First-principles data

Calculations on the (001) surface of Zr2Sn in Pnma (18.2-Å-thick slab) with r²SCAN yield a mean density of states in a window of roughly ±0.2 eV centred on EF of 0.858 states/eV per atom. Calculations on a Pd dopant on a Ru site in SrRu2P2 in I4/mmm (1 out of 10) with HSE06 yield a mean density of states in a window of roughly ±0.4 eV centred on EF of 0.234 states/eV per atom. Calculations on a Ga dopant on a Sn site in Rh3BSn in I4/mcm (1 out of 6) with r2SCAN+SOC yield a mean density of states in a window of roughly ±0.4 eV centred on EF of 0.498 states/eV per atom. Calculations on Nb3Co4Ge4 in Immm with MACE-MPA-0 (machine-learned potential) yield a V/N of 14.1 Å³/atom. Calculations on La2NiTiO6 in R-3 with HSE06 (remark: not the ground state) yield an a of 5.580 angstrom, a lattice constant c of 13.35 angstrom, a D_calc of 6.649 g cm⁻³, a mean nearest-neighbour distance of 2.043 angstrom and a shortest interatomic distance of 1.942 angstrom. With PBEsol, we obtain for a Fe dopant on a Cu site (next to 3 In and 6 Y) in YCuIn in P31m (1 out of 9) a mean density of states in a window of roughly ±0.4 eV centred on EF of 0.593 states/eV per atom, a near-EF spin polarization of -9.79 %, a total spin moment per cell of 0.613 Bohr magnetons and a largest local spin magnetic moment μ_spin of 0.900 Bohr magnetons. With r²SCAN, we obtain for an Er dopant on a Bi site in tetragonal zircon BiVO4 in I4_1/amd (1 out of 6) (remark: doubtful: it includes the strain energy of another functional's geometry) a substitutional energy of -6.13 eV. With PBEsol, we obtain for the (11-20) surface of SmTlSe2 in R-3m (4.2 Å film) a mean nearest-neighbour distance of 2.830 angstrom, a geometric slab thickness excluding atomic radii of 1.993 angstrom and a shortest interatomic distance of 2.777 angstrom. With PET-OMat-S (machine-learned potential), we obtain for Fe5CoPd3Pt in Pmm2 a Voigt–Reuss–Hill shear modulus of 47.99 GPa, a Hill-averaged Young's modulus of 126.8 GPa, a maximum zone-centre phonon frequency ω_max of the modelled cell of 234.6 cm^-1, an E_mix (ref. Fe5CoPt4 and Fe5CoPd4, both Pmmm) of -0.072 meV/atom, a Hill-averaged Poisson ratio of 0.322 and a polycrystalline longitudinal sound velocity of 4.152 km s⁻¹. With PBEsol+SOC, we obtain for ZrNbMn2 in P4/mmm a calculated VBM–CBM gap of 0.00 eV. With BEEF-vdW, we obtain for the (0001) surface of CoAl3 in P6_3/mmc (11.2-Å-thick slab) a work function Φ of 3.99 eV. Calculations on 4Hc-TaSe2 in P6_3mc with r2SCAN+D3(BJ) yield a mean density of states in a window of roughly ±0.4 eV centred on EF of 0.637 states/eV per atom. Calculations on the (100) surface of IrPt4Pd3 in I4/mmm (3.9-Å-thick slab) with PBEsol (remark: doubtful) yield a mean density of states in a window of roughly ±0.2 eV centred on EF of 1.646 states/eV per atom. Calculations on In2Al6SnSb7 in Imm2 (middle dopant pair) with HSE06 (remark: doubtful: it includes the strain energy of another functional's geometry) yield an E(pair) − E(isolated defects) of -0.201 eV. With HISS, we obtain for the (10-10) surface of TiNiSi in P-62m (10.5-Å-thick slab) (remark: doubtful: it includes the strain energy of another functional's geometry) a γ_surf of 2.86 J m⁻². With HSE06, we obtain for In3Ga5Sb8 in P3m1 a calculated energy gap between occupied and unoccupied states of 0.148 eV. With PET-OMAD-S (machine-learned potential), we obtain for Ge substituting for Si (8-fold site) in Sc2Pt4AlSi3 in P-4m2 (1 in 12) a substitutional energy of 0.51 eV. With LDA, we obtain for an O dopant on a F site (5-fold site) in CsAgF3 in I4/mcm (with 8.33% oxygen) a mean density of states in a window of roughly ±0.4 eV centred on EF of 0.469 states/eV per atom. Calculations on a sheet of InSb3S6 in P21/m (2 layers) with LDA (remark: doubtful: the cells may differ in a second way, such as a distortion that only some of them made, so their differences needn't come from the stated change) yield an E_vac − E_VBM of 5.37 eV. Calculations on a neutral Ga-on-Pd antisite in MnPd2Ga in P4/mmm (32-atom cell) with r²SCAN yield a mean density of states in a window of roughly ±0.4 eV centred on EF of 0.438 states/eV per atom, a near-EF spin polarization of -25.42 %, a total spin moment per cell of 33.97 Bohr magnetons and a largest local spin magnetic moment μ_spin of 4.056 Bohr magnetons. With HSE06, we obtain for Ba substituting for Ca in CaZr2TeO8 in Cmmm (1 in 4) a calculated widest band gap in the vicinity of the Fermi level of 3.867 eV and a calculated energy gap between occupied and unoccupied states of 3.867 eV. With LDA, we obtain for a neutral Au-on-Ca antisite in CaAu2GaGe in P4/nmm (30-atom cell, μi = μi(pure element)) (remark: doubtful: it includes the strain energy of another functional's geometry) a formation enthalpy of 3.97 eV. Calculations on KLaS2 in R-3m with HSE06 yield a calculated VBM–CBM gap of 3.53 eV. When KLaS2 (R-3m) is measured, the band gap is 3.82 eV (doped, band edge in photoluminescence excitation). Calculations on a Se dopant on a N site in Ti2InN MAX phase (1 out of 8) with LDA (remark: doubtful: it includes the strain energy of another functional's geometry) yield a substitutional energy of 4.52 eV.